Calculated properties

## FeGa4 [P4/mmm]
DFT-PBEsol results
formation energy from the elements: -0.05 eV/atom

## tetragonal ordered Ba3Sn0.5Si0.5O [#123]
SevenNet-l3i5 (machine-learned potential) results
remark: without LO-TO splitting
top zone-centre optical mode: 233 cm-1

## hexagonal GeC [#194], -1.2% [0001] uniaxial strain
DFT (LDA) results
remark: without LO-TO splitting
top zone-centre optical mode: 893 cm-1

## monoclinic GdC2 [#12]
DFT-r2SCAN results
longitudinal wave velocity of the polycrystalline aggregate: 4.947 km s⁻¹
speed of sound (shear waves, polycrystal): 2.618 km s⁻¹
Debye temperature (elastic): 364.7 K

## trigonal Li2GeF6 [#150]
DFT-PBEsol results
static dielectric constant: 7.2

## monoclinic Mg2Ge2BiSb3 [#5]
DFT-HSE06 results
ρ_calc: 4.982 g/cm^3
⟨dNN⟩: 2.704 Å
unit-cell parameter a: 13.85 Å
lattice parameter b: 6.416 Å
c-axis length: 6.507 Å
β (conventional cell): 117.7 °

## triclinic C5H5NS3 [#2]
HSE06+D3(BJ) results
me*: 1.04 m0

## Ag4Tl4S6TeSe [P1], +3.6% uniaxial strain along [001]
SevenNet-0 (machine-learned potential) results
strain-induced change in total energy: 1.732 meV per atom
longitudinal stress in uniaxial tension (+) or compression (−): 0.514 GPa

## FrCsNaSb [P-3m1]
PET-MAD-S 1.6+D3(BJ) (machine-learned potential) results
formation energy from the elements: -0.54 eV/atom

## BaCu2InSe3S [Cm], -3% uniaxial strain along [010]
DFT-PBEsol results
density of states within about 0.2 eV of the Fermi energy: 0.375 states/eV per atom
strain-induced change in total energy: 4.738 meV per atom
longitudinal stress in uniaxial tension (+) or compression (−): -2.045 GPa

## tetragonal TaCo2Al3 [#123]
DFT (LDA) results
average volume per atom: 12.6 A^3/atom

## triclinic C14H10Cl4FeO2S7 [#2]
rVV10 results
average volume per atom: 14.0 A^3/atom
experimental value: volume = 14.71 Å³/atom (296 K, diffraction)

## tetragonal CBrN [#129], at p = 0.5 GPa
HSE06+D3 results
average volume per atom: 23.0 A^3/atom

## tetragonal SnS3 [#129]
DFT (LDA) results
average volume per atom: 19.7 A^3/atom

## rhombohedral ordered Hg0.5Zn0.5S0.75Te0.25 [#160]
DFT-r2SCAN results
average volume per atom: 24.7 A^3/atom

## cubic TiCoCu4 [#216]
MACE-MPA-0 (machine-learned potential) results
longitudinal wave velocity of the polycrystalline aggregate: 5.206 km s⁻¹
speed of sound (shear waves, polycrystal): 2.517 km s⁻¹
Debye temperature (elastic): 362.7 K

## RbTaP2O8 [C2/m], +1.5% uniaxial strain along [001], other dimensions held
DFT-r2SCAN results
remark: doubtful
directionally averaged hole effective mass (harmonic mean): 3.674 m0

## monoclinic CdGePSb [#7], 50% unlike-species pairs, P1 ordering
DFT-PBEsol results
energy difference ΔE with respect to the I212121 ordered configuration: 13.47 meV per atom

## trigonal Sc3Sb2Te [#164], in the Y3Sb2Te lattice
MACE-MPA-0 (machine-learned potential) results
elastic stiffness coefficient c44: 19.56 GPa
Poisson's ratio (Voigt–Reuss–Hill average): 0.212
longitudinal wave velocity of the polycrystalline aggregate: 3.525 km s⁻¹
speed of sound (shear waves, polycrystal): 2.131 km s⁻¹
Debye temperature (elastic): 225.9 K

## tetragonal CdSc2Zr [#123], under biaxial strain of +2.25% in the (001) plane, other dimensions fixed
DFT-HSE06 results
calculated Eg: 0.00 eV

## β-CuCNS [R3m], -1.6% uniaxial strain along [11-20]
DFT-PBEsol results
directionally averaged hole effective mass (harmonic mean): 0.696 m0
strain-induced change in total energy: 0.578 meV per atom
longitudinal stress in uniaxial tension (+) or compression (−): -0.619 GPa

## tetragonal UPt2Ge2 [#129]
DFT-PBEsol results
magnetic moment: 0.44 μ_B/atom

## rhombohedral KSmSe2 [#166]
DFT-PBEsol results
magnetic moment: 1.25 μ_B/atom

## tetragonal MgZrCoIn [#93]
optB86b-vdW results
remark: doubtful: it includes the strain energy of another functional's geometry
energy difference ΔE with respect to the F-43m ordered configuration: 139.8 meV per atom